Compound & Space group & Method & Calculated bandgap [eV] & measured \\
\hline
O$_{21}$Si$_{6}$Sr$_{7}$Zr & R$\bar{3}$, no. 148 & DD-r2SCANH with spin-orbit coupling & 8.14 & - \\
AuIn$_{5}$Te$_{8}$ & P$\bar{4}$2m, no. 111 & r2SCAN+rVV10 & 0.57 & AuIn5Te8 (alloy, P-42c): band gap = 0.77 eV (UV-vis absorption) \\
CdSiAsP & I212121 & DFT-HSE06 & 1.83 & - \\
YTi4N6 & Cmcm & DFT-HSE06 & 0.00 & - \\
In$_{4}$O$_{9}$Sc$_{2}$ & P$\bar{3}$c1, no. 165 & DFT-HSE06 & 4.01 & - \\
B$_{4}$Mg & Pnma, no. 62 & DFT-HSE06 & 0.66 & - \\
B$_{2}$GeNiO$_{6}$ & R$\bar{3}$, no. 148 & DFT-HSE06 & 5.72 & - \\
LaN$_{2}$OTa & Fmmm, no. 69 & r2SCANh & 1.63 & LaN2OTa (C2/m): band gap = 1.99 eV (powder, diffuse reflectance) \\